Calculated properties

crystal  space group  system  measured  functional  remark  formation energy [eV/atom]
K3AlF6  R-3  -  K3AlF6 (I41/a): formation enthalpy = -3330 kJ/mol (298 K, thermochemical tables)  r2SCAN  -  -3.45
orthorhombic LaSO  Cmce  -  -  PBEsol  -  -2.73
Li2MnSnSe4  I-4  -  -  r2SCAN  -  -0.99
W3As4  I4/mmm  -  -  HSE06  -  0.18
tetragonal Ta<sub>2</sub>MnOs  P4/mmm  -  -  PET-OMat-S (machine-learned potential)  -  -0.30
trigonal Zr<sub>2</sub>Sn<sub>2</sub>S<sub>7</sub>Se  P3m1  -  -  vdW-DF3-opt2  doubtful: it includes the strain energy of another functional's geometry  -1.09
monoclinic Cu<sub>2</sub>ZnSiSSe<sub>3</sub>  Cc  -  -  r2SCAN  -  -0.53
PbSi4O9  P-6c2  -  -  SevenNet-l3i5 (machine-learned potential)  -  -2.51
tetragonal MnCu<sub>4</sub>S<sub>5</sub>  I-4  -  -  r2SCAN  doubtful: it includes the strain energy of another functional's geometry  -0.43
trigonal CaMg<sub>2</sub>AsSb  P3m1  -  -  r2SCAN  -  -0.99
orthorhombic MgAg<sub>2</sub>SnTe<sub>3</sub>Se  Ama2  -  -  PBEsol  -  -0.29
VHg  Pm-3m  -  -  MACE-MPA-0 (machine-learned potential)  not the ground state  0.48
rhombohedral Cd<sub>4</sub>PbTe<sub>5</sub>  R-3m  -  -  r2SCAN  -  -0.42
SbSeBr  P3m1  P3m1 order with 38% unlike pairs  -  rev-vdW-DF2  -  -0.54
orthorhombic NiRuAl<sub>3</sub>  Cmmm  -  -  HSE06  doubtful: it includes the strain energy of another functional's geometry  -0.68
tetragonal AuAg<sub>2</sub>In<sub>2</sub>  I4mm  -  -  LDA  doubtful: it includes the strain energy of another functional's geometry  -0.03